{"compound": "HfSn2Te6", "space_group": "C2/m, No. 12", "system": "-1% uniaxial strain parallel to [001]", "method": "LDA", "remark": "doubtful", "density of states within about 0.2 eV of the Fermi level [states/eV per atom]": 0.524}
{"compound": "C7H3ClN2O2", "space_group": "P-1, No. 2", "method": "rVV10", "volume [Å³ per atom]": 12.1, "experiment": "volume = 12.91 Å³/atom (294 K, diffraction)"}
{"compound": "Mg2NaAlTe4", "space_group": "I-42m, No. 121", "method": "HSE06", "mean electron mass [electron masses]": 0.19}
{"compound": "ZrTeF2", "space_group": "Pmmn, No. 59", "method": "r²SCAN", "volume [Å³ per atom]": 15.7}
{"compound": "Zn2CdPb4STe6", "space_group": "Cm", "method": "HSE06", "calculated smallest direct gap [eV]": 1.567}
{"compound": "Sc3Cu4", "space_group": "I4/mmm, No. 139", "system": "(001) in-plane biaxial strain of +1.6%", "method": "PBEsol", "net moment [μB per atom]": 0.10}
{"compound": "K3Rb3H4Br2", "space_group": "C2, No. 5", "method": "PBEsol", "mean electron mass [electron masses]": 0.62}
{"compound": "La6Sn3O2", "space_group": "I4/mmm, No. 139", "system": "(001) in-plane biaxial strain of +0.8%", "method": "PBEsol", "volume [Å³ per atom]": 28.4}
{"compound": "Mo3GeSi5", "space_group": "I4mm, No. 107", "system": "(110) in-plane biaxial strain of +1%", "method": "PET-OMAD-S (machine-learned potential)", "volume [Å³ per atom]": 13.7}
{"compound": "TlMnF6", "space_group": "R-3, No. 148", "method": "r²SCAN", "lowest optical phonon at the zone centre (negative if imaginary) [cm⁻¹]": 83.04}
{"compound": "PuPd2Si2", "space_group": "I4/mmm, No. 139", "system": "(110) in-plane biaxial strain of +2.4%", "method": "LDA", "density of states within about 0.4 eV of the Fermi level [states/eV per atom]": 1.662, "largest spin moment on one atom [μB]": 4.991}
{"compound": "inverse Heusler Mn2CoGe", "system": "(001) in-plane biaxial strain of -0.75%", "method": "WC", "calculated band gap [eV]": 0.00}